First-principles data

LDA run on Cu3Pt in R-3m, using the CoCu3 cell parameters finished: calculated band gap = 0.00 eV; vs experimental value: unstrained Cu3Pt (disordered fcc (A1), Fm-3m): band gap = 0 eV (metallic, no gap)
LDA run on GeSb2S4, sheet, +0.5% biaxial strain in its plane finished: calculated band gap = 0.00 eV
GLLB-SC run on W2Mo2S7Se in Pm, -3% uniaxial strain along [010], other dimensions held finished: calculated band gap = 1.25 eV
HSE06 run on ordered Cd0.5Zn0.5Te in P3m1, (0001) biaxial strain, ε = -2.4% finished: calculated band gap = 1.45 eV
LAK run on α-quartz silica in P3_221 finished: calculated band gap = 6.33 eV; vs experimental value: band gap = 9.0 eV (quartz, approximate)
PBE0@PBE run on Al3AsP2 in P3m1, +1.5% strain along [1-100], no Poisson relaxation finished: calculated band gap = 2.84 eV
HSE06 run on Li2O6PbW in P4/m finished: calculated band gap = 1.48 eV
LDA run on ordered K0.5Li0.5Ta0.5Nb0.5O3 in R3 finished: calculated band gap = 3.91 eV
LDA run on Sc2O3 (scandium oxide) in R-3c, at 15 GPa finished: calculated band gap = 4.33 eV; vs experimental value: Sc2O3 (Ia-3) at ambient pressure: band gap = 5.7 eV
PBEsol run on ordered MoS0.5Se1.5, atomically thin sheet finished: calculated band gap = 1.59 eV
LDA run on Bi2Sb2Te3Se3, sheet, -0.8% biaxial strain in its plane finished: calculated band gap = 0.43 eV
HSE06 run on ordered Sn0.5Ge0.5S in P4/mmm finished: calculated band gap = 0.00 eV
r2SCAN run on ordered In0.75Ga0.25N in P1, Cm-type order, 42% pairs of dissimilar atoms finished: calculated band gap = 0.33 eV
GFN1-xTB (tight binding) run on MoSeS (molybdenum sulfide selenide) in C2/m, (100) biaxial strain, ε = +2% (remark: doubtful: it relaxed to a cell whose proportions differ from the given one's by over 8%) finished: calculated band gap = 0.85 eV; vs experimental value: MoSeS (P3m1): optical gap = 1.68 eV (film, 1 layer, photoluminescence)
HSE06@PBE run on ordered Mg0.25Cd0.5Hg0.25Se in Cm finished: calculated band gap = 1.40 eV
PBE0 run on ordered MoS0.5Se0.5Te in P3m1, (0001) biaxial strain, ε = -1% (remark: doubtful) finished: calculated band gap = 1.12 eV
r2SCAN run on C3Hf2Zr in P-3m1 finished: calculated band gap = 0.00 eV
AM05 run on BInN2 in P3m1, using the GaBN2 cell parameters finished: calculated band gap = 1.70 eV
r2SCAN run on EuS2Sr in P4/mmm finished: calculated band gap = 0.00 eV
PBEsol run on B2FeN3 in R32, ferromagnetic configuration (remark: doubtful: the gap is so narrow that the bands may be crossed or inverted) finished: calculated band gap = 0.10 eV
PBE run on ordered Mg0.5Zn0.5O in Cm, uniaxial strain ∥ [100]: +1.5% finished: calculated band gap = 1.87 eV; vs experimental value: Mg0.5Zn0.5O (alloy): band gap = 4.5 eV (film, metastable solid solution)
HSE06 run on ordered Al0.75In0.25P in P-43m, ordered variant in P-43m finished: calculated band gap = 2.46 eV
PBEsol run on Ruddlesden-Popper MnO4Sr2 finished: calculated band gap = 0.59 eV
PBEsol run on CoPd in P-6m2, uniaxial strain ∥ [0001]: -1.5% finished: calculated band gap = 0.00 eV; vs experimental value: unstrained Pd0.5Co0.5 (alloy): band gap = 0 eV (metallic, no gap)
HSE06@PBE run on Mg2O3Zn in C2/m, (010) biaxial strain, ε = -2% finished: calculated band gap = 4.81 eV
GW (G₀W₀@PBEsol) run on half-Heusler GePtTi finished: calculated band gap = 1.26 eV
HSE06 run on CN2Sr6Te in P4/mmm finished: calculated band gap = 0.62 eV
PBE0 run on O6Pb2SnTi in P4mm finished: calculated band gap = 4.22 eV
HSE06@PBE run on Nb2O5 (niobium pentoxide) in P2/m, uniaxial strain ∥ [010]: -2% finished: calculated band gap = 3.80 eV; vs experimental value: unstrained Nb2O5 (monoclinic, P2/m): band gap = 3.1 eV (powder, diffuse reflectance spectroscopy)
PBE0@PBE run on ordered Mg0.5Zn0.5SnO3 in R3, (0001) biaxial strain, ε = +0.75% finished: calculated band gap = 4.44 eV
GW (G₀W₀@PBE) run on rhombohedral perovskite lanthanum aluminate finished: calculated band gap = 5.96 eV; vs experimental value: band gap = 5.6 eV (single crystal, optical measurement)
PBEsol run on ordered Cu2Cd0.5Zn0.5SnS4 in P-42m finished: calculated band gap = 0.00 eV